Within BLYP, AgAl [P-6m2, #187] is found to have an average volume per atom of 18.3 Å3/atom. Experimentally, AgAl (R-3m) has a volume of 17.18 Å³/atom (diffraction). Within PBEsol, Pt5PdGe2Si [Amm2] is found to have a density of electronic states g(E) within roughly 0.2 eV on either side of the Fermi level of 0.220 states/eV per atom.